filled skutterudite NdFe4P12: theory against experiment

Lattice constant a. Experiment gives 7.809 Å (diffraction) and 7.808 Å (X-ray diffraction). Calculations give 7.701 Å with GGA-PBEsol.

Volume. Measurements give 14.00 Å³/atom (diffraction). Calculations give 13.8 Å³/atom with r²SCAN+rVV10, 13.89 Å³/atom with r²SCAN and 14.03 Å³/atom with GGA-PBE.